DFT results

BaMnO₃ (barium manganite) (P6₃mc, no. 186) by DFT (PBEsol) → a-axis lattice constant 5.641 Å, cell length c 4.862 Å, ρ 5.956 g cm⁻³, average nearest-neighbor distance 2.083 Å, shortest interatomic distance involving Mn 1.896 Å; vs measured: a = 5.7, c = 4.816 Å (powder X-ray diffraction), density 6.06 g/cm³ (α, BaNiO3 type, pycnometry)
ordered Ge₀.₂Si₀.₈C (P3m1, no. 156) by r2SCAN meta-GGA → CBM effective mass 0.37 m₀
Pb₂HfSnO₆ (P4/mmm, no. 123) by DFT (PBE) → calculated smallest direct gap 2.433 eV
WO₃ (tungsten trioxide) (P4/nmm, no. 129), -4.5% (110) biaxial strain, out-of-plane dimension fixed by DFT (PBE) → calculated smallest direct gap 0.660 eV; vs measured: unstrained WO3 (P21/c): smallest direct gap 3.5 eV (direct optical gap, photoelectrochemical)